crystal, symmetry, system, theory, remark, result, experiment
PtLi2O3, C2/m, under an applied pressure of 10 GPa, r²SCAN+D3(BJ), without LO-TO splitting, maximum zone-center phonon frequency (no LO-TO splitting) 649 cm-1, -
CSi5, P2/m, -, mBJ, -, theoretical bandgap energy 0.00 eV, -
CuW5, P4/mmm, -, hybrid DFT (HSE06), -, theoretical bandgap energy 0.00 eV, -
Zn3Cd2S3Te2, R3m, -, PET-OMAD-S (machine-learned potential), -, bulk modulus K 55 GPa, -
Al5Mo, P6322, -, PET-OMAD-S (machine-learned potential), -, V/N 15.1 Å^3/atom, volume = 15.43 Å³/atom (diffraction)
Na2AgRbSeS, Imm2, -, DFT (r2SCAN), -, softest optical mode frequency at q = 0 (negative if unstable) -68.51 cm-1, -
CuAu, R-3m, -, PET-OMAD-S (machine-learned potential), -, formation energy 0.01 eV atom⁻¹, "CuAu (CuAu I, P4/mmm): formation enthalpy = -17.9 kJ/mol (298 K)"
Al2CaC2, P-3m1, -, DFT (PBEsol), -, "second-order elastic constant C13 49.15 GPa; second-order elastic constant C33 245.1 GPa; second-order elastic constant C44 109.3 GPa; isotropic Poisson ratio (VRH) 0.164; polycrystalline longitudinal sound velocity 9.585 km/s; speed of sound (shear waves, polycrystal) 6.077 km/s", -
OsLaSi3, I4mm, -3% (001) biaxial strain, DFT (r2SCAN), -, V/N 17.6 Å^3/atom, -
PtWZrS6, P3m1, -, rVV10, without LO-TO splitting, maximum zone-center phonon frequency (no LO-TO splitting) 356 cm-1, -
PtFeCaSi2, I-4m2, -, MS1, -, formation energy -0.62 eV atom⁻¹, -
AlGa2ZnCa, I-4m2, +1.5% (001) biaxial strain, DFT (PBEsol), without LO-TO splitting, maximum zone-center phonon frequency (no LO-TO splitting) 271 cm-1, -
Y2Cs2S3Te, P3m1, -4.5% biaxial (0001) strain at constant perpendicular cell length, DFT (PBEsol), -, strain energy 40.01 meV/atom; average in-plane stress (tensile positive) -5.196 GPa, -
D022 Al3Ta, -, -, HISS, -, V/N 15.5 Å^3/atom, "volume = 15.75 Å³/atom (293 K, diffraction)"
FeInB2O6, R-3, -1% [11-20] uniaxial strain, r²SCAN+rVV10, not the ground state, magnetic moment 0.50 μB per atom, -
TiZrClF5, I4mm, -, PBEsol+DMFT, not the ground state, theoretical bandgap energy 1.95 eV, -